DFT results

1. IrPdSi (space group F-43m), neutral H interstitial, 48-atom cell, from the pure elements: HSE06 (remark: doubtful: it includes the strain energy of another functional's geometry) defect formation energy 0.4 eV
2. RhSc6As2 (10-10) surface (space group P-62m), 6.3 Å thick film: r2SCAN+SOC electron work function 3.1 eV
3. Pu2BiSb (space group P4/mmm): BEEF-vdW volume 33 Å³ per atom
4. Mg2CuInS4 (space group I-42m), Bi substituting for S, 1 in 16: MS1 (remark: doubtful: it includes the strain energy of another functional's geometry) substitution energy E_sub 3.5 eV
5. KCNS (010) surface (space group Pbcm), 9.9 Å thick film: LDA ionization potential 6.2 eV
6. Sc2RuAl3 (space group P63/mmc), Cd substituting for Al, 5.56% Cd: HSE06 (remark: doubtful: the average over energy may be far from the value at the Fermi level itself, and can even change the other way) density of electronic states g(E) within roughly 0.4 eV on either side of the Fermi level 0.447 states/eV per atom
7. Ge3Si3C4 (space group Imm2), phosphorus dopant on a germanium site (P(Ge)) (site 1 of 3), 1/15 substitution: HSE06 density of electronic states g(E) within roughly 0.4 eV on either side of the Fermi level 0.109 states/eV per atom
8. Pd6Sc3Lu2Y (space group Immm): optB88-vdW density of electronic states g(E) within roughly 0.4 eV on either side of the Fermi level 0.675 states/eV per atom
9. AlAs (110) surface, 8.0 Å thick film: PBEsol surface energy per unit area 0.8 J/m2
10. Hf4ZrN4 (space group I4/m), neutral N vacancy, 36-atom cell, from the pure elements: r²SCAN (remark: doubtful) defect formation energy 3.7 eV
11. SrIrCoB2 (space group I-4m2), (100) surface, 3.7 Å film: LDA (remark: doubtful: it includes the strain energy of another functional's geometry) surface energy per unit area 2.1 J/m2
12. CaGe2, film, in (11-20) orientation,, thickness: approx. 10 Å: r²SCAN electron work function 3.8 eV
13. HfS3 (space group P21/m), Cr substituting for S (site 2 of 3), 1 in 24: r2SCAN+rVV10 mean separation between the doped site and its nearest neighbour (NN) 2.424 Å, ΔV_atom/V_atom -1.839 %
14. Y3Co2Zn (space group P4/mmm): PBEsol (remark: without LO-TO splitting) highest-frequency Γ mode without LO–TO splitting 200 cm^-1
15. MoAs2 (space group C2/m), calcium dopant on a molybdenum site (Ca(Mo)), 1/12 substitution: r²SCAN a-axis lattice constant 9.170 Å, b-axis length 3.351 Å, c 7.785 Å, doped-site bond distance d_avg, averaged over the 11 nearest neighbours 2.921 Å, ΔV_atom/V_atom 2.548 %
16. Pt2SnTaSe8 (space group Pm): r2SCAN+D3(BJ) a-axis lattice constant 5.875 Å, b-axis length 3.686 Å, c 12.95 Å, density ρ 7.825 g cm⁻³, mean distance to the closest neighbouring atom 2.542 Å, β angle of the conventional unit cell 90.64 deg
17. Zr7As4 (space group P-1), neutral zirconium vacancy (V(Zr)) (site 3 of 8), supercell size: 44 atoms: HSE06 density of electronic states g(E) within roughly 0.4 eV on either side of the Fermi level 0.495 states/eV per atom
18. CuYSe2 (space group P2_1/c), hafnium dopant on an yttrium site (Hf(Y)), 1/8 substitution: r²SCAN substitution energy E_sub 3.0 eV
19. In4PAs2Sb (space group P-4m2), neutral phosphorus vacancy (V(P)), 32-atom supercell, elemental reference states: r2SCAN+D3(BJ) defect formation energy 2.8 eV
20. V2SrP4O14 (space group P-1), arsenic dopant on a phosphorus site (As(P)) (site 1 of 2), 1/8 substitution: HSE06 theoretical electronic gap between occupied and empty levels 3.167 eV, net μ_spin per cell 8 Bohr magnetons, maximum site-projected spin moment 1.638 Bohr magnetons
21. Ga4Au3PdY2 (space group P-4m2), neutral gold vacancy (V(Au)) (5-fold site), supercell size: 30 atoms: r2SCAN+SOC density of electronic states g(E) within roughly 0.4 eV on either side of the Fermi level 0.460 states/eV per atom
22. CdS (010) surface (space group Pmmn), 19.1 Å thick film: HSE06 theoretical smallest direct gap 2.373 eV; vs measured: bulk CdS (P63mc): band gap = 2.5 eV
23. W2MoAl (space group Ama2), Nb substituting for Mo, 1 in 8: LDA density of electronic states g(E) within roughly 0.4 eV on either side of the Fermi level 0.391 states/eV per atom
24. WMo3S6Te2 (space group P-6m2), Fe substituting for Mo (next to 6 S), 1 in 9: PBEsol (remark: doubtful: the moment doesn't fit the electron count, so bands are partly filled on this k-mesh) net μ_spin per cell 2.209 Bohr magnetons, maximum site-projected spin moment 2.154 Bohr magnetons